- Pb3SnRu2O9 (P4/mmm): PBEsol density 9.506 g/cm³, average distance from each atom to its closest neighbor 2.132 angstrom, a-axis lattice constant 3.987 angstrom, c-axis lattice parameter 11.94 angstrom, mean bond length between the Ru site and its 6 nearest neighbours 1.977 angstrom
- InGaAsSb (#156): PBE density 5.305 g/cm³, average distance from each atom to its closest neighbor 2.595 angstrom, a-axis lattice constant 4.373 angstrom, c-axis lattice parameter 7.206 angstrom, mean bond length between the Ga site and its 4 nearest neighbours 2.641 angstrom
- AlBN2 (P3m1): PBEsol density 3.327 g/cm³, average distance from each atom to its closest neighbor 1.641 angstrom, a-axis lattice constant 2.851 angstrom, c-axis lattice parameter 4.665 angstrom, mean bond length between the Al site and its 4 nearest neighbours 1.823 angstrom
- ZrSi5N8 (Pm): PBEsol density 3.552 g/cm³, average distance from each atom to its closest neighbor 1.753 angstrom, a-axis lattice constant 7.776 angstrom, b-axis lattice constant 2.987 angstrom, c-axis lattice parameter 7.823 angstrom, angle between the a and c axes of the conventional cell 117.8 °
- CdCrS2 (R3m): PBEsol density 4.279 g/cm³, average distance from each atom to its closest neighbor 2.395 angstrom, a-axis lattice constant 3.948 angstrom, c-axis lattice parameter 19.71 angstrom, mean bond length between the S site and its 4 nearest neighbours 2.437 angstrom
- HfSiC2 (#156): r2SCAN density 7.361 g/cm³, average distance from each atom to its closest neighbor 1.889 angstrom, a-axis lattice constant 3.226 angstrom, c-axis lattice parameter 17.32 angstrom, mean distance between the Hf site and its first-shell neighbors 2.238 angstrom
- MnAgAl4 (#139): PBE density 4.251 g/cm³, average distance from each atom to its closest neighbor 2.585 angstrom, a-axis lattice constant 6.158 angstrom, c-axis lattice parameter 5.577 angstrom, mean bond length between the Ag site and its 10 nearest neighbours 2.626 angstrom
- Fe3Pd (P-3m1): PBEsol density 9.149 g/cm³, average distance from each atom to its closest neighbor 2.567 angstrom, a-axis lattice constant 2.605 angstrom, c-axis lattice parameter 33.85 angstrom, mean bond length between the Fe site and its 12 nearest neighbours 2.586 angstrom
- Cs2InGaSe4 (#121): PBEsol density 5.087 g/cm³, average distance from each atom to its closest neighbor 2.733 angstrom, a-axis lattice constant 8.504 angstrom, c-axis lattice parameter 6.918 angstrom, mean bond length between the Cs site and its 10 nearest neighbours 3.615 angstrom
- InGa2Sb3 (#8), Cm ordering, 50% unlike pairs: PBEsol density 5.618 g/cm³, average distance from each atom to its closest neighbor 2.673 angstrom, a-axis lattice constant 22.94 angstrom, b-axis lattice constant 4.419 angstrom, c-axis lattice parameter 7.661 angstrom, angle between the a and c axes of the conventional cell 109.4 °
- Pd2GeSi (#11): PBE density 8.224 g/cm³, average distance from each atom to its closest neighbor 2.479 angstrom, a-axis lattice constant 5.730 angstrom, b-axis lattice constant 3.501 angstrom, c-axis lattice parameter 6.312 angstrom, angle between the a and c axes of the conventional cell 90.01 °
- Sn2SSe (Pmc21): r²SCAN+rVV10 density 5.574 g/cm³, average distance from each atom to its closest neighbor 2.662 angstrom, a-axis lattice constant 4.034 angstrom, b-axis lattice constant 4.538 angstrom, c-axis lattice parameter 11.34 angstrom, mean bond length between the Sn site and its 3 nearest neighbours 2.703 angstrom
- PbSi2C2Sn (#156): rev-vdW-DF2 density 6.737 g/cm³, average distance from each atom to its closest neighbor 2.127 angstrom, a-axis lattice constant 3.160 angstrom, c-axis lattice parameter 23.15 angstrom, mean distance between the Pb site and its first-shell neighbors 2.831 angstrom
- GeSnC2 (R3m): PBE density 6.024 g/cm³, average distance from each atom to its closest neighbor 1.842 angstrom, a-axis lattice constant 3.424 angstrom, c-axis lattice parameter 17.54 angstrom, mean bond length between the Sn site and its 3 nearest neighbours 2.174 angstrom
- LaMg4Si3 (#123): PBEsol density 3.166 g/cm³, average distance from each atom to its closest neighbor 2.693 angstrom, a-axis lattice constant 4.418 angstrom, c-axis lattice parameter 8.608 angstrom, mean bond length between the La site and its 16 nearest neighbours 3.423 angstrom
- double perovskite Cs2AgInBr6: PBEsol density 4.943 g/cm³, average distance from each atom to its closest neighbor 2.935 angstrom, a-axis lattice constant 10.92 angstrom, mean bond length between the Br site and its 2 nearest neighbours 2.729 angstrom [measured: a = 11 Å (cubic double perovskite, powder, XRD)]
- AuBiAsBr (R3m): PBE+D3(BJ) density 7.571 g/cm³, average distance from each atom to its closest neighbor 2.574 angstrom, a-axis lattice constant 4.009 angstrom, c-axis lattice parameter 26.51 angstrom, mean bond length between the Bi site and its 3 nearest neighbours 2.771 angstrom
- InGaAlP3 (P3m1): PBE density 3.721 g/cm³, average distance from each atom to its closest neighbor 2.414 angstrom, a-axis lattice constant 3.987 angstrom, c-axis lattice parameter 19.73 angstrom, mean bond length between the P site and its 4 nearest neighbours 2.452 angstrom
- AgTe (#194): PBE density 7.680 g/cm³, average distance from each atom to its closest neighbor 2.945 angstrom, a-axis lattice constant 4.490 angstrom, c-axis lattice parameter 5.832 angstrom, shortest Ag–X distance (X any atom) 2.916 angstrom [measured: AgTe (empressite, Pnma): density = 7.51 g/cm³ (natural massive mineral)]
- CuAuSn8 (C222): PBE density 7.873 g/cm³, average distance from each atom to its closest neighbor 2.822 angstrom, a-axis lattice constant 6.551 angstrom, b-axis lattice constant 11.83 angstrom, c-axis lattice parameter 6.586 angstrom, mean bond length between the Cu site and its 8 nearest neighbours 2.812 angstrom
- Li8SnO6 (#185): PBEsol density 3.026 g/cm³, average distance from each atom to its closest neighbor 1.946 angstrom, a-axis lattice constant 5.633 angstrom, c-axis lattice parameter 10.79 angstrom, mean bond length between the Sn site and its 4 nearest neighbours 1.965 angstrom
- SnSiSe4 (F-43m): PBE density 2.006 g/cm³, average distance from each atom to its closest neighbor 2.350 angstrom, a-axis lattice constant 11.53 angstrom, mean distance between the Se site and its first-shell neighbors 2.276 angstrom
- Ti2MoRu3 (P4/mmm): PBEsol density 9.647 g/cm³, average distance from each atom to its closest neighbor 2.616 angstrom, a-axis lattice constant 2.992 angstrom, c-axis lattice parameter 9.518 angstrom, mean bond length between the Mo site and its 14 nearest neighbours 2.874 angstrom
- HfSnSe4 (#82): PBE density 4.899 g/cm³, average distance from each atom to its closest neighbor 2.544 angstrom, a-axis lattice constant 6.221 angstrom, c-axis lattice parameter 10.74 angstrom, mean bond length between the Se site and its 2 nearest neighbours 2.558 angstrom
- Ba2CuTe3 (#174), at a pressure of 6 GPa: PBEsol density 5.685 g/cm³, average distance from each atom to its closest neighbor 2.693 angstrom, d_min(Cu–first shell) 2.434 angstrom, maximum distance from Cu to its first-shell neighbors 2.434 angstrom, relative change in volume ΔV/V0 -25.13 %
- tolbachite (CuCl2) (C2/m): rev-vdW-DF2 density 3.473 g/cm³, average distance from each atom to its closest neighbor 2.286 angstrom, a-axis lattice constant 6.833 angstrom, b-axis lattice constant 3.316 angstrom, c-axis lattice parameter 6.528 angstrom, angle between the a and c axes of the conventional cell 119.6 ° [measured: density = 3.4 g/cm³ (tolbachite), a = 6.897, b = 3.296, c = 6.816 Å (monoclinic layered, 293 K, x-ray powder diffraction, on the paper's own axes)]
- Mg5Cd3S8 (Cmm2): PBEsol density 3.180 g/cm³, average distance from each atom to its closest neighbor 2.459 angstrom, a-axis lattice constant 8.096 angstrom, b-axis lattice constant 8.097 angstrom, c-axis lattice parameter 11.39 angstrom
- Tl3BrI2 (#123): PBEsol density 7.805 g/cm³, average distance from each atom to its closest neighbor 3.500 angstrom, a-axis lattice constant 4.070 angstrom, c-axis lattice parameter 12.16 angstrom, mean distance between the Tl site and its first-shell neighbors 3.694 angstrom
- RbSrFe4As4 (#12): PBEsol density 6.176 g/cm³, average distance from each atom to its closest neighbor 2.494 angstrom, b-axis lattice constant 3.805 angstrom, c-axis lattice parameter 7.602 angstrom, angle between the a and c axes of the conventional cell 106.1 °, mean bond length between the Rb site and its 20 nearest neighbours 3.591 angstrom
- Os2Al3 (#139): PBE density 10.98 g/cm³, average distance from each atom to its closest neighbor 2.580 angstrom, a-axis lattice constant 3.129 angstrom, c-axis lattice parameter 14.26 angstrom, mean bond length between the Os site and its 14 nearest neighbours 2.809 angstrom [measured: a = 3.106, c = 14.184 Å]
- K2MgZnH6 (Fm-3m): PBEsol density 2.478 g/cm³, average distance from each atom to its closest neighbor 2.055 angstrom, a-axis lattice constant 7.754 angstrom, mean bond length between the K site and its 12 nearest neighbours 2.742 angstrom
- high-temperature clinoenstatite (MgSiO3): PBE density 2.991 g/cm³, average distance from each atom to its closest neighbor 1.709 angstrom, a-axis lattice constant 10.18 angstrom, b-axis lattice constant 8.847 angstrom, c-axis lattice parameter 5.368 angstrom, angle between the a and c axes of the conventional cell 112.7 ° [measured: MgSiO3 (phase not stated): density = 3.16 g/cm³]